Simulation summary

AFQMC predicts that cubic CdF₂ has a cell volume per atom of 13 Å^3/atom. Measurements on it find a volume of 13.03 Å³/atom (diffraction). vdW-DF3-opt2 gives Heusler TiFe₂Sn [Fm3̄m, #225] (+5.4% shear strain between [001] and [110]) an electronic DOS in a window of about ±0.2 eV centered on the Fermi energy of 0.276 states/eV per atom, an average Fermi velocity of 1.567 10⁵ m/s, an E(ε) − E(0) of 13.73 meV atom⁻¹ and a shear stress σs of 6.044 GPa.